First-principles data

Ba5Ta4O15 [P-3m1]; vdW-DF3-opt2; energy of formation -3.27 eV per atom
lacunar spinel AlV₄S₈ [F4̄3m]; revPBE; volume 18.1 Å³ per atom
MgFe2O4 [Imma]; r2SCAN+D3 (remark: D3 may have made this false); net moment 0.00 μB per atom [measured: MgFe2O4 (spinel, Fd-3m): saturation moment per atom 0.157 μB]
anglesite (PbSO₄) [Pnma]; r2SCAN0; volume 13.2 Å³ per atom
LiBa₄Ga₅Se₁₂ [P4̄2₁c]; PBE0; computed band gap 3.54 eV
rhombohedral S; r2SCAN+rVV10; cohesive energy 3.04 eV per atom [measured: S (Fddd): cohesive energy 279 kJ/mol, or 2.89 eV per atom (atomization enthalpy at 298 K)]
rock-salt AgBr [Fm3̄m]; OFR2; lattice constant a 5.698 Å [measured: a = 5.774 Å (fcc)]
LuCo₃ [R3̄m]; r2SCAN+D3; net moment 1.05 μB per atom
rhombohedral Bi [R-3m]; HSE06+D3; volume 33.0 Å³ per atom [measured: volume 35.07 Å³/atom (78 K, diffraction)]
grossular (Ca₃Al₂Si₃O₁₂); B3LYP; energy of formation -3.30 eV per atom [measured: formation enthalpy -6632.8 kJ/mol (grossular, 298 K, calorimetry)]
Pb₃BiV₃O₁₂ [Cc]; r2SCAN+rVV10, corrected for spin-orbit coupling; energy of formation -2.05 eV per atom
Ca5(BO3)3F [Cm]; revPBE+D3; energy of formation -3.01 eV per atom